Simulation summary

crystal; space group; case; method; remark; result; experiment
GaInO3; R32; Sn replacing In, 1 out of 8; WC; -; "calculated largest energy gap near the Fermi level 1.367 eV; calculated energy gap between occupied and unoccupied states 0.000 eV"; undoped GaInO3 (β-Ga2O3 type, C2/m): band gap = 3.3 eV (approximate)
CoGeRuSi; P2_1; (100) facet, thickness t = 9.2 Å; MACE-MPA-0 (machine-learned potential); -; specific surface energy 1.84 J/m²; -
LaRh3B2; P6/mmm; neutral La vacancy, 36-atom cell, from the pure elements; SCAN; doubtful: it includes the strain energy of another functional's geometry; formation energy 2.95 eV; -
Cl6Na3Sc; P2_1/c; -; MACE-MPA-0 (machine-learned potential); -; volume per atom 24.6 A^3/atom; -
ThSb2; -; (100) film, about 9 Å thick, with P for the outermost Sb; r2SCAN; -; work function Φ 4.52 eV; -
MnN2Si; Pna2_1; In replacing Si, 1 out of 8; PBEsol; doubtful; "M_tot per cell 0.178 μ_B; maximum site-projected spin moment 3.395 μ_B"; -
geikielite (MgO3Ti); R-3; -; rigid-ion Morse (force field); -; volume per atom 10.6 A^3/atom; volume = 10.25 Å³/atom (diffraction)
ordered Si0.75Ge0.25O2; Cmmm; Al replacing Si (site 2 of 2), 1 out of 6; r2SCAN; -; substitution energy E_sub 0.92 eV; -
tetragonal BaO2; -; (001) facet, thickness t = 10.3 Å; PBEsol; -; specific surface energy 0.29 J/m²; -
BiSScTe2; R3m; neutral antisite Te on the Bi sublattice (site 2 of 2), 30-atom simulation cell, with respect to the elemental phases; LDA; doubtful: it includes the strain energy of another functional's geometry; formation energy 0.93 eV; -
NiPdSi; P-62m; (10-10) facet, thickness t = 5.3 Å; r2SCAN; -; electronic DOS in a window of about ±0.2 eV centered on the Fermi energy 0.384 states/eV per atom; -
BiSbSeTe2; R3m; -; r2SCAN+D3(BJ); -; ΔEf -0.27 eV/atom; -
LiGaSe2; Pna21; Sb substituting for Se (site 1 of 2), 1 in 16; PET-OMat-S (machine-learned potential); -; substitution energy E_sub 2.33 eV; -
CoRuSi2; P2_1; (100) facet, thickness t = 9.1 Å; PBEsol; -; work function Φ 4.48 eV; -
HfZrSe3Te; Pm; -; PBE; -; electronic DOS in a window of about ±0.4 eV centered on the Fermi energy 0.136 states/eV per atom; -
F3HMgZn; Cmcm; (110) facet, thickness t = 13.5 Å; HSE06@PBE; -; calculated direct band gap 7.134 eV; -
C2SiZr; R3m; (11-20) facet, thickness t = 9.9 Å; PBE0@PBE; -; calculated energy gap 2.15 eV; -
CaCrO4; I4_1/amd; (110) facet, thickness t = 5.2 Å; r2SCAN+rVV10; doubtful; calculated energy gap 2.95 eV; -
ordered WS0.5Se1.5; P2/m; nanosheet, 2-layer; PBE0@PBE; -; calculated direct band gap 2.627 eV; -
LaO3Y; -; film, in (010) orientation,, ~8 Å thick, indexed on the ordered crystal's axes, outermost La replaced by Sc; WC; -; E_vac − E_CBM 1.70 eV; -
MnNaSb; P4/nmm; -; MACE-MPA-0 (machine-learned potential); not the ground state; volume per atom 24.1 A^3/atom; -
CdSe; -; film, in (110) orientation,, ~9 Å thick; r2SCAN+D3(BJ); -; E_vac − E_CBM 4.19 eV; -
AgHfRbTe3; P2_1/m; (001) facet, thickness t = 10.0 Å; HSE06; -; calculated energy gap 1.48 eV; -
C2MoSi; R3m; neutral antisite C on the Mo sublattice, 28-atom simulation cell, with respect to the elemental phases; MS2; doubtful: it includes the strain energy of another functional's geometry; formation energy 1.63 eV; -